Simulation summary

With DFT (r2SCAN), we obtain for Ir9In5B4 in P-62m, hexagonal a mean atomic volume of 16 A^3/atom.

Calculations on Zn3Al2Te6 in R3, rhombohedral with DFT (r2SCAN) yield a magnetization M of 0.0 μB/atom.

Calculations on a (11-26) slab of Co10Ge3O16 in R-3m, rhombohedral with DFT (r2SCAN) (remark: may be polar) yield a γ_surf of 1.4 J/m².

With DFT (r2SCAN), we obtain for the (331) surface of half-Heusler ZrPdPb in F-43m (remark: may be polar) a γ_surf of 1.7 J/m².

With r2SCAN+DMFT at 600 K with a fixed double counting, paramagnetic, we obtain for ZrTiSi2 in Pmc2_1, orthorhombic (double counting: fixed, bands: r2scan, kelvin: 600) a gap in the paramagnetic DMFT spectral function of 0.0 eV, a correlation-induced mass enhancement calculated with DMFT of 1.09, a γ_DMFT per f.u. of 2.7 mJ/(mol K²), a largest long-lived local moment along one axis in paramagnetic DMFT of 0.00 μ_B and a max. local √⟨m_z²⟩ (DMFT) of 1.60 μ_B.

Calculations on a (100) slab of CaLa2Se4 in I-42d, tetragonal with DFT (r2SCAN) yield a γ_surf of 0.6 J/m².

Calculations on BaBi2O6 in P-31m, trigonal with an optimally tuned hybrid (PBE-based, with a spin-orbit correction) yield a theoretical smallest vertical gap minus fundamental gap at the optimally tuned hybrid level of 0.02 eV.

Calculations on Mg2SbN3 in C2/m, monoclinic with hybrid DFT (HSE06) yield a theoretical band gap of 3.5 eV.

With DFT (r2SCAN), we obtain for TiNb2C3 in Immm, orthorhombic an incompressibility of 297 GPa.

With DFT (r2SCAN), we obtain for Be2SeS in P-4m2, tetragonal a magnetization M of 0.0 μB/atom.

With r2SCAN+U, we obtain for K2NaMnF6 in I4/mmm (remark: the magnetic order is undecided) a magnetization M of 0.4 μB/atom.

Calculations on CdGaSbS in Pmn21 with r2SCAN+rVV10 yield a calculated density of 5.24 g/cc, an E_compound − E_competing phases of 17 meV atom⁻¹ and a cohesive energy E_c of 3.04 eV/atom.

With PBEsol+DMFT at 600 K, we obtain for iron(II) orthosilicate olivine a percentage of magnetic-ion-derived states at the poorer edge of the DMFT gap E_g, reported as 0 if E_g is zero or set by a wide band of 0.00 %.

With DFT (r2SCAN), we obtain for Ba2MnO4 in I4/mmm, tetragonal an incompressibility of 109 GPa.

With the filling of voids (a learned potential's choice of filling), we obtain for calcite-type iron(III) borate (element: Li) an incorporated Li content x (atoms/f.u.) of 1.

Calculations on Hf3Se4 in P6_3/m, hexagonal with the RPA on formation and cohesion (on r2SCAN's orbitals) yield a formation energy from exact exchange plus RPA correlation (EXX+RPA) of -1.32 eV/atom and an E_coh (RPA) of 5.39 eV/atom.

With r2SCAN+rVV10, we obtain for triclinic Ca2P2O7·2H2O a calculated density of 2.63 g/cc, an E_compound − E_competing phases of 10 meV atom⁻¹ and a cohesive energy E_c of 5.09 eV/atom. When it is measured, the density is 2.51 g/cm³ (triclinic).

With DFT (r2SCAN), we obtain for rosiaite-type lead metaantimonate a calculated density of 6.85 g/cc, an E_compound − E_competing phases of -82 meV atom⁻¹ and a cohesive energy E_c of 4.32 eV/atom.

Calculations on PdAu3In in Cmcm, orthorhombic with DFT (r2SCAN) yield an incompressibility of 141 GPa.

With r2SCAN+rVV10, we obtain for MgZn2O3 in Imm2, orthorhombic a mean atomic volume of 12 A^3/atom.

Calculations on MnSc2Se2S2 in Cm, monoclinic with DFT (r2SCAN) yield an incompressibility of 61 GPa.

With hybrid DFT (HSE06), we obtain for Cu2HgGeTe2Se2 in C2, monoclinic a theoretical band gap of 0.4 eV.

Calculations on Cd2SnO4 in Pbam with r2SCAN+rVV10 yield a mean atomic volume of 13 A^3/atom. As measured, it has a volume of 12.51 Å³/atom (diffraction).

With DFT (r2SCAN), we obtain for Sc2CuSi3 in Fmmm a rigidity modulus of 74 GPa and a modulus of elasticity of 182 GPa.

Calculations on a (101) slab of La2RuN3 in Immm, orthorhombic with DFT (r2SCAN) yield a γ_surf of 1.3 J/m².

With DFT (r2SCAN), we obtain for LuSnSbO6 in P312, trigonal an electronic part of the relative permittivity at the r²SCAN level of 4.40.

Calculations on mullite-type Bi2Fe2Al2O9 with UppASD on a fit to orders in HSE06 yield an AFM transition temperature T_N (as used in spin dynamics) of 26 K.

With an optimally tuned hybrid (PBE-based, with a spin-orbit correction), we obtain for zinc-blende indium monophosphide a theoretical smallest vertical gap minus fundamental gap at the optimally tuned hybrid level of 0.00 eV.

Calculations on Ca3UAs4 in I4/mmm with r2SCAN+rVV10 yield a calculated density of 5.43 g/cc, an E_compound − E_competing phases of 107 meV atom⁻¹ and a cohesive energy E_c of 4.31 eV/atom.

With DFT-PBEsol, we obtain for ullmannite-type PdSbTe a calculated density of 8.48 g/cc, an E_compound − E_competing phases of -26 meV atom⁻¹ and an electronic density of states at the Fermi level N(E_F) of 0.44 per eV per atom.

Calculations on CaTh4Pd15 in P4/mmm, tetragonal with derived from the RPA on the volume (on r2SCAN's orbitals) yield a thorium density in the compound from the random-phase approximation of 4.27 g/cc.

With DFT (r2SCAN), we obtain for Cs3FeO3 in P2_1/c, monoclinic a magnetization M of 0.0 μB/atom.